First-principles data

formula, space group, functional, remark, magnetic moment per atom [μB/atom], lab value
Cd₂As₃I, #15, PBE, -, 0.00, -
CsMgAuSe₂, #67, HSEsol, -, 0.00, -
BaTcP, P4/nmm, PBEsol, -, 0.00, -
CuC4N3, R-3c, r2SCAN, -, 0.00, -
NdOI, P4/nmm, PBE, 4f moments left out, 0.00, -
CuGa5Te8, P-42m, r2SCAN+rVV10, -, 0.00, -
Pt₃B₂, #60, r2SCAN, -, 0.00, -
PrPt₂Al₅, #71, r2SCAN, 4f moments left out, 0.00, -
BeHF, #33, r2SCANh, -, 0.00, -
AgVP₂Se₆, #5, r2SCAN+rVV10, the magnetic order is undecided, 0.20, saturation moment per atom 0.15 μB (isothermal magnetization)
chalcopyrite CuGaSe₂, #122, r2SCAN+rVV10, -, 0.00, -
GaIr₃Se₅, #31, r2SCAN+rVV10, -, 0.00, -